First-principles data

| Compound | Space group | System | Method | Mean atomic volume [Å³/atom] | expt. |
|---|---|---|---|---|---|
| tetragonal NiIrCu$_6$ | P4/mmm | - | PBEsol | 12 | - |
| BaZn2P2 | P-3m1 | - | vdW-DF-C09 | 22 | BaZn2P2 (I4/mmm): volume 21.37 Å³/atom (diffraction) |
| tetragonal CuSnBi$_2$ | I-42d | - | r²SCAN | 33 | - |
| monoclinic Ba$_2$Cu$_2$Cr$_2$TeS$_5$ | Pm | - | PET-OMat-S (machine-learned potential) | 22 | - |
| orthorhombic BaYAgTe$_3$ | Cmcm | - | PET-OMAD-S (machine-learned potential) | 31 | volume 31.42 Å³/atom (diffraction) |
| triclinic Mg$_2$Zn$_3$Te$_2$O$_3$ | P1 | - | r²SCAN | 17 | - |
| monoclinic La$_4$IrO$_7$ | C2/m | -3% uniaxial strain along [010] | PBEsol | 15 | - |
| monoclinic Cu$_2$ZnPbSe$_3$Te | Cm | - | SevenNet-l3i5 (machine-learned potential) | 26 | - |